Calculated properties

In experiments on CoSi2 (Fm-3m), the work function is 4.4 eV. Calculations on a (111)-oriented fluorite-type cobalt disilicide surface (#225) (15.3 Å film) with revPBE yield an E_vac − EF of 4.94 eV.
With PBE, we obtain for the (0001) surface of SnO2 (P3121) (8.5 Å film) a surface energy of 0.39 J/m^2.
Calculations on Al2Ga2SbAs3 (Cmm2) with PBE yield an electron effective mass m* of 0.04 m_0.
With r2SCAN, we obtain for Si on the As site in Pd5CdAs (#123) (1 in 4) a lattice parameter a of 4.007 Å, a c-axis length of 7.012 Å, a mean distance between the dopant and its 8 nearest neighbours of 2.443 Å and a relative change in volume per atom of -0.773 %.
Calculations on Al4PAs2Sb (#156) with r2SCAN yield a formation energy from the elements of -0.51 eV atom⁻¹.
With PET-OMat-S (machine-learned potential), we obtain for InGaTe5 (#82) a polycrystalline shear wave velocity of 1.391 km/s and an elastic Debye temperature θD of 138.0 K.
Calculations on the (110) surface of TiFe (Pm-3m) (6.2 Å film) with r2SCAN (remark: doubtful) yield a surface energy of 3.04 J/m^2.
With rev-vdW-DF2, we obtain for HfNbCN (#160) a density of states within about 0.4 eV of the Fermi energy of 0.311 states/eV per atom.
When CdIn2O4 (Fd-3m) is measured, the volume is 13.75 Å³/atom (diffraction). Calculations on spinel cadmium indate (#227) with LDA yield a V/N of 13.6 Å³ per atom.
Calculations on a (110)-oriented WMoN surface (#10) (9.9 Å film) with RPBE (remark: doubtful: it includes the strain energy of another functional's geometry) yield a surface energy of 2.06 J/m^2.
With PBEsol, we obtain for Fe substituting for Rh in Zr2Rh (I4/mcm) (1 in 8) a density of states within about 0.4 eV of the Fermi energy of 1.254 states/eV per atom.
With AM05, we obtain for Ba2SrSn3O9 (P-3m1) (remark: doubtful) a hole effective mass mh* harmonically averaged over directions of 0.974 m_0.
With r2SCAN, we obtain for P on the S site (site 2 of 5) in ordered Hg0.2Mg0.8S (#8) (1 in 15) (remark: doubtful: the moment doesn't fit the electron count, so bands are partly filled on this k-mesh) a total spin magnetic moment of the cell of 0.555 μB and a maximum site-projected spin moment of 0.109 μB.
With PBE0, we obtain for Sc2CSe (#160) a theoretical VBM–CBM gap of 2.19 eV.
Calculations on a (10-10)-oriented ditantalum nitride surface (#164) (10.8 Å film) with PBE yield a surface energy of 2.99 J/m^2.
With LAK, we obtain for Sc2AlGaO6 (#146) (remark: doubtful) a hole effective mass mh* harmonically averaged over directions of 1.162 m_0.